First-principles data

| Formula | Space group | System | measured | Method | Remark | Result |
|---|---|---|---|---|---|---|
| indium aluminum nitride (In3AlN4) | Cm | - | - | DFT (PBE) | - | calculated band gap 0.30 eV |
| cassiterite (SnO2) | - | (001) surface, 4.8-Å-thick slab | - | revTPSS | doubtful: it includes the strain energy of another functional's geometry | surface energy γ 2.18 J/m2 |
| Sn3SiGe4 | P-43m | - | - | DFT (r2SCAN) | - | bulk elastic modulus 60 GPa |
| Ca2TeSe | P4/mmm | - | - | DFT (PBEsol) | - | ω_max(Γ) of the simulation cell 214.5 cm-1; ΔE_mix vs. Fm-3m CaSe and Fm-3m CaTe 45.20 meV atom⁻¹ |
| platinum nickel silicide (PtNiSi2) | Pmc2_1 | (010) surface, 5.8-Å-thick slab | - | PET-OMat-S (machine-learned potential) | - | surface energy γ 1.83 J/m2 |
| titanium tantalum silicide (TiTaSi4) | P2/c | - | - | DFT (PBE) | - | atomic volume 14.4 Å3/atom |
| vanadium tin oxide (VSnO4) | Cmmm | (100) surface, 6.5-Å-thick slab | - | DFT (PBEsol) | - | largest local spin magnetic moment μ_spin 1.014 μB |
| YAuSn intermetallic | - | film with its surfaces parallel to the (10-10) planes, thickness: approx. 8 Å | - | DFT (r2SCAN) | - | electronic DOS in a window of about ±0.2 eV centered on the Fermi energy 0.437 states/eV per atom |
| SiS2 | - | film with its surfaces parallel to the (110) planes, ~10 Å thick, outermost S replaced by Se | - | HSE06@PBE | - | ionisation energy 7.02 eV |
| tetradymite-type Sb2SeTe2 | R-3m | - | volume 30.32 Å³/atom (302 K, diffraction) | PBE+D3(BJ) | - | atomic volume 29.7 Å3/atom |
| InAlAsSb | R3m | (11-20) surface, 4.4-Å-thick slab | - | HSE03 | - | conduction band minimum below the vacuum level 3.51 eV |
| LiAlPI | R3m | - | - | SevenNet-l3i5 (machine-learned potential) | - | formation energy -0.27 eV per atom |
| lithium tantalum niobium oxide (Li2TaNbO6) | R3 | neutral Li vacancy (site 1 of 2), 40 atoms per supercell | - | DFT (PBEsol) | - | average outward displacement of the defect's nearest neighbors 0.104 angstrom; largest displacement of a host atom 0.128 angstrom |
| Co2Al3 | C2/m | (100) surface, 14.8 Å film | - | DFT (r2SCAN) | doubtful: it includes the strain energy of another functional's geometry | surface energy γ 0.95 J/m2 |
| In2CS | P3m1 | (11-20) surface, 3.8-Å-thick slab | - | DFT (PBEsol) | - | conduction band minimum below the vacuum level 4.08 eV |
| Li3PS2Se2 | Fmm2 | (110) surface, 14.4 Å film | - | DFT (PBE) | - | calculated band gap 2.15 eV |
| thortveitite (Sc2Si2O7) | - | (110) surface, 5.1-Å-thick slab | - | PET-OMAD-S (machine-learned potential) | - | surface energy γ 1.02 J/m2 |
| bcc In | - | (110) surface, 13.1-Å-thick slab | bulk In (phase not stated): band gap 0 eV (a metal, no gap) | DFT (LDA) | - | calculated band gap 0.00 eV |
| WMoSe3Te | P3m1 | Sb-for-Mo substitution, 1-in-4 replacement | - | PBE+D3(BJ) | doubtful | M_tot per cell 0.186 μB; largest local spin magnetic moment μ_spin 0.045 μB |
| aluminum sulfide (AlS) | - | Sn-for-Al substitution in a sheet, 1-in-18 replacement | - | r2SCAN+D3(BJ) | doubtful | M_tot per cell 0.500 μB; largest local spin magnetic moment μ_spin 0.041 μB |
| CaCN2 | R-3m | (11-20) surface, 3.7-Å-thick slab | - | PBE0@PBE | - | calculated band gap 5.30 eV |
| palladium gallium aluminum germanide (PdGa2Al2Ge) | R3m | - | - | PET-OMat-S (machine-learned potential) | - | formation energy -0.25 eV per atom |
| ZrSSe | Imma | (110) surface, 10.7-Å-thick slab | - | RPBE | - | ionisation energy 5.60 eV |
| lead zirconium titanium oxide (Pb2ZrTiO6) | Amm2 | - | - | DFT (r2SCAN) | - | atomic volume 13.7 Å3/atom |
| ScCu2N2I | P-6m2 | (11-20) surface, 4.8-Å-thick slab | - | DFT (r2SCAN) | - | calculated band gap 0.00 eV |
| baddeleyite TiO2 | - | - | TiO2 (phase not stated): band gap 3.05 eV (at T above 800 K) | DFT (PBE) | - | calculated band gap 2.24 eV |
| delafossite AgInO2 | - | - | smallest direct gap 3.0 eV (3-layer polytype, powder, diffuse reflectance) | PW91 | - | calculated min. direct gap 0.904 eV |
| Ni | Fm-3m | - | ordered moment 0.6 μB (fcc, for Ni, 0 K, neutron diffraction) | DFT (PBE) | - | electronic DOS in a window of about ±0.2 eV centered on the Fermi energy 1.698 states/eV per atom; average Fermi velocity 2.772 10⁵ m/s; degree of spin polarisation around EF -79.83 %; largest local spin magnetic moment μ_spin 0.649 μB |
| titanium tantalum silicide (TiTaSi2) | P-6m2 | (010) surface, 8.7-Å-thick slab | - | DFT (PBEsol) | - | work function 3.62 eV |
| L10 FePt | P4/mmm | (101) surface, 10.9 Å film | - | DFT (PBE) | - | work function 5.05 eV |
| rock-salt PbTe | Fm-3m | (001) surface, 13.1 Å film | - | PET-OMat-S (machine-learned potential) | - | surface energy γ 0.10 J/m2 |
| magnesium titanium oxide (MgTiO3) | C2/m | (100) surface, 12.7-Å-thick slab | - | MACE-MPA-0 (machine-learned potential) | - | surface energy γ 0.23 J/m2 |